Simulation summary

formula  symmetry  system  functional  remark  result  lab value
monoclinic NaLa2TlTe4  P2/m  Co(Tl) defect, 1 out of 4  r²SCAN  -  cell parameter a 8.091 Å; lattice constant b 4.681 Å; c 8.218 Å; ⟨d⟩ from the doped site to its 6 NNs 2.848 Å; relative change in volume per atom -0.631 %  -
trigonal InGaPSb  P3m1  Si(P) defect, 25% Si substitution  GGA-PBEsol  -  cell parameter a 4.141 Å; c 7.195 Å; ⟨d⟩ from the doped site to its 4 NNs 2.467 Å; relative change in volume per atom -0.942 %  -
hexagonal Hf3Ru3Ge2Si  P-62m  -  r²SCAN  -  cell parameter a 6.721 Å; c 3.656 Å; mass per unit volume 11.75 g cm⁻³; avg. NN distance rNN 2.577 Å; average distance from Hf to its 11 nearest neighbors 2.881 Å  -
tetragonal LaCu2BiO2Se2  P4mm  Sb(Se) defect (site 2 of 2), 1 out of 8  r²SCAN  -  cell parameter a 4.010 Å; c 9.004 Å; ⟨d⟩ from the doped site to its 4 NNs 2.560 Å; relative change in volume per atom 2.003 %  -
NiAs-type scandium monotelluride  P6_3/mmc  -  r²SCAN  -  cell parameter a 4.157 Å; c 6.870 Å  a = 4.122, c = 6.735 Å (NiAs type)
chalcopyrite CdGeP2  I-42d  B substituting for Ge, 1 in 8  r²SCAN  -  cell parameter a 5.722 Å; c 10.62 Å; ⟨d⟩ from the doped site to its 4 NNs 2.021 Å; relative change in volume per atom -3.311 %  -
monoclinic AsS2  C2  -  HSE06+D3  -  cell parameter a 14.15 Å; lattice constant b 4.246 Å; c 11.76 Å; mass per unit volume 3.085 g cm⁻³; avg. NN distance rNN 2.173 Å; conventional-cell β 122.1 deg  -
cubic Ba2OsInO6  Fm-3m  Sr(Ba) defect, 1 out of 8  r²SCAN  not the ground state  cell parameter a 8.220 Å; ⟨d⟩ from the doped site to its 12 NNs 2.872 Å; relative change in volume per atom -0.617 %  -
high-temperature hexagonal barium aluminum oxide  -  Fe(Al) defect, 8.33% Fe substitution  HSE  -  cell parameter a 5.227 Å; c 8.913 Å; ⟨d⟩ from the doped site to its 4 NNs 1.855 Å; relative change in volume per atom 0.951 %  -
monoclinic Ba3CaRu2O8Cl  C2/m  short dopant–dopant distance  r²SCAN  -  cell parameter a 10.36 Å; lattice constant b 5.937 Å; c 14.75 Å; minimum Cl–Cl separation 3.001 Å  -
stannite Cu2CdSnSe4  I-42m  W substituting for Cu, 1 in 8  r²SCAN  -  cell parameter a 5.862 Å; c 11.75 Å; ⟨d⟩ from the doped site to its 4 NNs 2.410 Å; relative change in volume per atom 2.741 %  -
hexagonal Ta3ZnC2  P6_3/mmc  -  r²SCAN  -  cell parameter a 3.142 Å; c 18.57 Å  -
demicheleite-(Br) (bismuth thiobromide)  Pnma  Se(Br) defect, 1 out of 8  r2SCAN+D3(BJ)  -  cell parameter a 8.239 Å; lattice constant b 4.065 Å; c 9.809 Å; ⟨d⟩ from the doped site to its 2 NNs 2.929 Å; relative change in volume per atom -0.272 %  -
monoclinic MgO8Cl2  P2_1/c  S(O) defect (site 4 of 4), 1 out of 32  r²SCAN  -  cell parameter a 4.959 Å; lattice constant b 8.365 Å; c 7.981 Å; average nearest-neighbor distance at the doped site 1.965 Å; relative change in volume per atom 4.096 %  -
triclinic Si3C  P-1  P(Si) defect (site 5 of 6), 1 out of 24  GGA-PBEsol  -  cell parameter a 3.420 Å; lattice constant b 6.049 Å; c 11.47 Å; ⟨d⟩ from the doped site to its 4 NNs 2.294 Å; relative change in volume per atom -0.160 %  -
Ti7Nb3  -  (100) film, approximately 13 Å thick, indexed in the unit cell of the ordered structure  GGA-PBEsol  -  cell parameter a 4.593 Å; lattice constant b 5.625 Å; avg. NN distance rNN 2.643 Å; z_max − z_min of the atomic positions 11.37 Å  -
tetragonal TiRuAl5  P4/mmm  Co(Ru) defect, 1 out of 4  r²SCAN  -  cell parameter a 4.094 Å; c 6.596 Å; ⟨d⟩ from the doped site to its 8 NNs 2.415 Å; relative change in volume per atom -1.383 %  -
Sc4ZrRu5  P4/mmm  -  r²SCAN  -  cell parameter a 3.211 Å; c 16.00 Å; mass per unit volume 7.813 g cm⁻³; avg. NN distance rNN 2.763 Å; shortest interatomic distance 2.753 Å  -
tetragonal CaLaPd5As2  P4/mmm  -  r²SCAN  -  cell parameter a 4.336 Å; c 8.845 Å  -
tetragonal trinickel silicide  I4/mmm  -  r²SCAN  -  cell parameter a 3.494 Å; c 13.68 Å  -
chalcopyrite ZnGeAs2  I-42d  -  r²SCAN  -  cell parameter a 5.674 Å; c 11.21 Å  a = 5.67, c = 11.15 Å
monoclinic KCdIrCl6  C2  -  HSE  -  cell parameter a 6.567 Å; c 6.883 Å; mass per unit volume 3.594 g cm⁻³; avg. NN distance rNN 2.476 Å; average distance from K to its 6 nearest neighbors 3.180 Å  -
monoclinic La3BiO3  C2/m  Sr(La) defect (site 1 of 3), 1 out of 18  r²SCAN  -  cell parameter a 14.06 Å; lattice constant b 4.116 Å; c 12.51 Å; ⟨d⟩ from the doped site to its 4 NNs 2.661 Å; relative change in volume per atom 0.851 %  -
orthorhombic WTiO4  Pmc2_1  F(O) defect (next to 2 W), 1 out of 16  r²SCAN  -  cell parameter a 3.848 Å; lattice constant b 9.317 Å; c 5.146 Å; ⟨d⟩ from the doped site to its 2 NNs 2.065 Å; relative change in volume per atom -4.987 %  -